We ran r²SCAN+rVV10 on strontium plutonium selenide (SrPu$_{2}$Se$_{4}$) (space group Cmcm, No. 63) and found that its volume per atom is 29.1 A^3/atom. We ran DFT (r2SCAN) on ordered Ta$_{1.5}$Nb$_{1.5}$Sb (space group Pmm2, No. 25) and found that its volume per atom is 18.4 A^3/atom. When cesium chromium tin fluoride (CsCrSnF$_{6}$) (space group Cm, No. 8) is calculated with r²SCAN+U, the volume per atom is 18.3 A^3/atom. When Zr$_{2}$NbPd$_{9}$ intermetallic (space group P4/mmm, No. 123) is calculated with DFT (r2SCAN), the volume per atom is 15.8 A^3/atom. When ordered PdIn$_{0.5}$Ga$_{0.5}$ (space group P2$_{1}$, No. 4) is calculated with DFT (r2SCAN), the volume per atom is 16.4 A^3/atom. When ScAu$_{2}$In intermetallic (space group P4/mmm, No. 123) is calculated with DFT (r2SCAN), the volume per atom is 19.7 A^3/atom. Measurements on ScAu2In (Fm-3m) find a volume of 18.73 Å³/atom (diffraction). We ran r²SCAN+rVV10 on Ce1 Cl4 Gd1 H2 (space group P$\bar{6}$m2, No. 187) and found that its volume per atom is 21.0 A^3/atom. We ran DFT (r2SCAN) on LaFe$_{5}$ intermetallic (space group P6/mmm, No. 191) and found that its volume per atom is 16.0 A^3/atom. When Cu2AsSeS2 (space group Cmc21) is calculated with DFT (r2SCAN), the volume per atom is 20.4 A^3/atom. We ran r²SCAN+U on aluminum tungsten molybdenum oxide (AlW$_{2}$MoO$_{8}$) (space group P2/c, No. 13) and found that its volume per atom is 10.8 A^3/atom. We ran r²SCAN+rVV10 on calcium lead iodide (Ca$_{2}$PbI$_{6}$) (space group R$\bar{3}$m, No. 166) and found that its volume per atom is 41.0 A^3/atom. When K3 O8 V1 (space group I$\bar{4}$2m, No. 121) is calculated with DFT (r2SCAN), the volume per atom is 14.2 A^3/atom. When Sc$_{2}$IrCu intermetallic (space group P4/mmm, No. 123) is calculated with DFT (r2SCAN), the volume per atom is 16.8 A^3/atom. We ran DFT (r2SCAN) on calcium magnesium nitride (CaMg$_{2}$N$_{2}$) (space group P$\bar{3}$m1, No. 164) and found that its volume per atom is 13.1 A^3/atom. When Mg$_{2}$Hf$_{2}$Pt$_{3}$ intermetallic (space group R$\bar{3}$m, No. 166) is calculated with DFT (r2SCAN), the volume per atom is 18.9 A^3/atom. When C1 Sc4 Se1 (space group C2/c, No. 15) is calculated with DFT (r2SCAN), the volume per atom is 20.1 A^3/atom. When C$_{14}$H$_{16}$FeN$_{2}$O$_{6}$ (space group P2$_{1}$/c, No. 14) is calculated with r²SCAN+rVV10, the volume per atom is 8.9 A^3/atom. We ran DFT (r2SCAN) on calcium platinum antimonide (CaPtSb) (space group P$\bar{6}$m2, No. 187) and found that its volume per atom is 24.1 A^3/atom. When yttrium nickel aluminum silicide (Y$_{2}$NiAl$_{6}$Si$_{4}$) (space group R$\bar{3}$m, No. 166) is calculated with DFT (r2SCAN), the volume per atom is 18.8 A^3/atom. When potassium palladium hydride (K$_{8}$Pd$_{3}$H$_{8}$) (space group C2/m, No. 12) is calculated with DFT (r2SCAN), the volume per atom is 21.9 A^3/atom. When barium neodymium molybdenum oxide (Ba$_{2}$NdMoO$_{6}$) (space group C2/m, No. 12) is calculated with r²SCAN+U, the volume per atom is 15.7 A^3/atom. In the lab, Ba2NdMoO6 (P-1) shows a volume of 15.36 Å³/atom (diffraction). We ran DFT (r2SCAN) on NdRu₂Ge₂ (neodymium ruthenium germanide) (space group I4/mmm) and found that its volume per atom is 18.3 A^3/atom. When V2Pd9Au (space group P4/mmm) is calculated with DFT (r2SCAN), the volume per atom is 14.9 A^3/atom. We ran DFT (r2SCAN) on ZrCuAl intermetallic (space group Imma, No. 74) and found that its volume per atom is 16.2 A^3/atom. When ordered SnSb$_{0.8}$As$_{0.2}$ (space group I4/mmm, No. 139) is calculated with r²SCAN+rVV10, the volume per atom is 27.5 A^3/atom. We ran DFT (r2SCAN) on Gd3 O3 Sb1 (space group C2/m, No. 12) and found that its volume per atom is 19.3 A^3/atom. As measured, it has a volume of 19.30 Å³/atom (293 K, diffraction). We ran DFT (r2SCAN) on CrAmOS2 (space group C2/m) and found that its volume per atom is 16.5 A^3/atom. We ran DFT (r2SCAN) on SrCa3Ge2 (space group Pmc21) and found that its volume per atom is 29.2 A^3/atom. We ran DFT (r2SCAN) on ZrSiAs (space group Pnma) and found that its volume per atom is 18.2 A^3/atom. We ran DFT (r2SCAN) on Nb$_{2}$MoCr intermetallic (space group P4/mmm, No. 123) and found that its volume per atom is 15.9 A^3/atom. We ran r²SCAN+U on magnesium manganese oxide (Mg$_{7}$Mn$_{5}$O$_{12}$) (space group P3m1, No. 156) and found that its volume per atom is 10.0 A^3/atom. When Mg2Ir5ZnSi2 (space group P4/mbm) is calculated with DFT (r2SCAN), the volume per atom is 14.7 A^3/atom.